DFT results

Formula	Space group	System	Method	Remark	Result	measured
RbAsF₆	R-3, #148	-	PBE	-	calculated band gap 5.1 eV	-
SnZrCl₈	P2, #3	-	PBE+D3(BJ)	-	shear modulus (Hill average) 6.23 GPa; Young's modulus (Hill average) 15.78 GPa; Poisson's ratio (Hill average) 0.267	-
VInSr₂O₆	P4/mmm, #123	-	PBEsol	-	density of states within about 0.2 eV of the Fermi level 0.077 states/eV per atom	-
Mo2Se3Te	P3m1	-	MACE-MPA-0+D3(BJ) (machine-learned potential)	-	volume 21 Å³ per atom	-
ordered Ba₀.₅Sr₀.₅ZrO₃	P4/mmm, #123	-	HSE06@PBE	-	calculated band gap 5.1 eV	-
PbSn₃Ge₄Si₄	Cm, #8	uniaxially strained by -1% along [010]	vdW-DF-C09	-	density of states within about 0.4 eV of the Fermi level 0.060 states/eV per atom	-
Ba2TiVS6	P-3m1	+0.75% uniaxial strain along [11-20]	PBEsol	doubtful	density of states within about 0.2 eV of the Fermi level 0.336 states/eV per atom	-
La2NiO4	Fmmm	-	MACE-MPA-0 (machine-learned potential)	-	volume 14 Å³ per atom	La2NiO4 (Cmce): volume 13.44 Å³/atom (diffraction)
Hf₂PbSiO₈	P3m1, #156	-	PBE	-	hole mass (harmonic mean over directions) 3.961 m_e	-
ordered SnSr₀.₅Ca₀.₅Zr₂O₆	I4/mmm, #139	-	MACE-MPA-0 (machine-learned potential)	-	lowest optical phonon at the zone centre (negative if imaginary) -161.3 cm⁻¹	-
MoTiNbN₃	Amm2, #38	(001) biaxial strain, ε = +1.6%	optB88-vdW	-	calculated band gap 0.0 eV	-
Al₂ZnSiO₆	P-3m1, #164	-	r2SCAN+D4	-	hole mass (harmonic mean over directions) 1.397 m_e	-